Simulation summary

Formula  Symmetry  Functional  Bulk modulus [GPa]  lab value
CuSiO3  Pnma  r²SCAN+U  160  -
Mn2HfTe4  P2/m, no. 10  r²SCAN+rVV10  48  -
Y2ZrNi3Si3  P-6m2, no. 187  r2SCAN  124  -
westerveldite (iron arsenide)  -  r2SCAN  95  bulk modulus = 113.5 GPa (orthorhombic MnP-type, powder, 300 K, x-ray diffraction in diamond anvil cell)
CoNi3  P6_3/mmc, no. 194  PBEsol  233  -
Th2BeSi  R3m, no. 160  r2SCAN  66  -
BiRh2O6  Pnnm  r2SCAN  177  -
Ti8Ta6N11  R-3m  r2SCAN  294  -
YMnScS4  Imma, no. 74  r2SCAN  71  -
HfZrCo4Si2  P-1  r2SCAN  175  -
MgCO3·5H2O  P1  r²SCAN+rVV10  32  -
Mn3Fe  P4/mmm, no. 123  r2SCAN  111  -